Computed values

formula  space group  system  functional  remark  result  expt.
RuCuP  F-43m  at the lattice parameters of RuPdP  GGA-PBEsol  -  resistivity at 300 K 16.6 μΩ cm  -
TiNbNi  Ima2  -  LDA  doubtful: it includes the strain energy of another functional's geometry  formation energy -0.25 eV/atom  -
LaH2Br  R-3m  at 1.5 GPa  rVV10  -  lowest optical phonon at the zone centre (negative if imaginary) 46.45 cm⁻¹  -
Ni7Ge  Fm-3m  biaxially strained by +3.6% in the (001) plane  r²SCAN  -  density 9.041 g/cm³; mean distance to the nearest neighbour 2.475 Å; shortest distance from Ge to its first shell of neighbours 2.475 Å; longest distance from Ge to its first shell of neighbours 2.571 Å; strain normal to the (001) plane -4.323 %  -
WRh2Cu  I4/mmm  -  GGA-PBEsol  -  elastic constant C13 242.8 GPa; elastic constant C33 414.0 GPa; elastic constant C44 149.5 GPa; Drude plasma energy (mean over directions) 5.449 eV; Drude plasma energy (in the basal plane) 5.000 eV; Drude plasma energy (along c) 6.250 eV  -
Bi2Te3-type In2Te3  R-3m  +2.4% uniaxial strain along [0001], other dimensions held  r²SCAN  -  calculated band gap 0.00 eV  unstrained In2Te3 (high-temperature, sphalerite, F-43m): band gap = 1.04 eV (298 K)
K5AuO2Te  P4/mmm  -  GGA-PBEsol  -  formation energy -1.07 eV/atom  -
ZnMg3S3Se  R3m  biaxially strained by +1.5% in the (11-20) plane  GGA-PBEsol  -  volume 22.9 Å³/atom  -
CaTaIr2Al  I-4m2  at the lattice parameters of CaZrIr2Al  HSE12s  -  calculated band gap 0.00 eV  -
AuPd5As  P4/mmm  -  SevenNet-0 (machine-learned potential)  -  lowest optical phonon at the zone centre (negative if imaginary) 70.63 cm⁻¹  -
Li5Pd  P-62m  -  HSE03  -  density of states within about 0.2 eV of the Fermi level 0.312 states/eV per atom  -
Li2PbSSe2  Cmc21  -  GGA-PBEsol  -  formation energy -0.66 eV/atom  -
Mg4ZnS5  R-3m  -  GGA-PBEsol  -  lowest optical phonon at the zone centre (negative if imaginary) 76.07 cm⁻¹; mean electronic relative permittivity 6.189; long-wavelength refractive index (mean over directions) 2.488; birefringence (extraordinary less ordinary index) -0.035  -
ZrSeTe  C2/m  +1.6% uniaxial deformation along [100]  rVV10  -  lowest optical phonon at the zone centre (negative if imaginary) 61.77 cm⁻¹  -
Cu4As  I4/m  +2.4% uniaxial deformation along [110]  GGA-PBEsol  without LO-TO splitting  highest zone-center phonon 210 cm-1  -
KB2NbO6  R-3  -  GGA-PBEsol  -  volume 12.6 Å³/atom  -
LaCoSi3  I4mm  -  HSE06  -  calculated band gap 0.00 eV  -
Ta3Al5  Cmmm  -  r²SCAN  -  lattice constant a 8.102 Å; lattice constant b 8.408 Å; lattice constant c 3.801 Å; density 8.694 g/cm³; mean distance to the nearest neighbour 2.757 Å  -
NbZn2Al  P4/mmm  -  PET-OMAD-S (machine-learned potential)  without LO-TO splitting  highest zone-center phonon 324 cm-1  -
CsK3S2  P-4m2  -  GGA-PBEsol  -  bulk modulus 19 GPa  -
TaNi2Ga  P4/mmm  -  PET-OMat-S (machine-learned potential)  -  elastic constant C44 110.8 GPa; Poisson's ratio (Hill average) 0.339; longitudinal speed of sound in a polycrystal 4.811 km/s; transverse speed of sound in a polycrystal 2.375 km/s; elastic Debye temperature 335.2 K  -
Ba4Zn3CdSn4  Imm2  -  SOGGA  doubtful: it includes the strain energy of another functional's geometry  energy of mixing from BaZnSn and BaCdSn in the P63/mmc structure 5.550 meV/atom  -
PbSiO3  Pm-3m  -  r²SCAN  without LO-TO splitting  highest zone-center phonon 562 cm-1  -
Zr4ZnSnC2  P-6m2  -  GGA-PBEsol  -  bulk modulus 128 GPa  -
CuCd2InSe4  Cm  -  HSE06  -  calculated smallest direct gap 0.713 eV  CuCd2InSe4 (alloy, F-43m): band gap = 1.05 eV
MgPtSi  P4/nmm  at the lattice parameters of MgNiSi  LDA  -  density of states within about 0.2 eV of the Fermi level 0.347 states/eV per atom  -
LuWO4  P2/c  biaxially strained by +1.6% in the (010) plane  r²SCAN  -  lattice constant a 5.130 Å; lattice constant b 5.397 Å; lattice constant c 5.224 Å; density 9.802 g/cm³; mean distance to the nearest neighbour 1.963 Å; shortest distance from Lu to its first shell of neighbours 2.247 Å  -
Na2AcYS4  P2/m  at 1.5 GPa  HSE06  -  longest distance from Y to its first shell of neighbours 2.787 Å; change in volume -3.420 %  -
Fe2Al3Ga  C2  -  MN15  -  calculated smallest direct gap 2.700 eV  -
NbCu2Zn3  P4/mmm  -  GGA-PBEsol  -  volume 13.4 Å³/atom  -
NbTe  P-6m2  -  GGA-PBEsol  -  density of states within about 0.2 eV of the Fermi level 0.686 states/eV per atom; mean Fermi velocity 4.484 10⁵ m/s  -
Ti2TaSn  Ama2  -  OFR2  -  calculated band gap 0.00 eV  -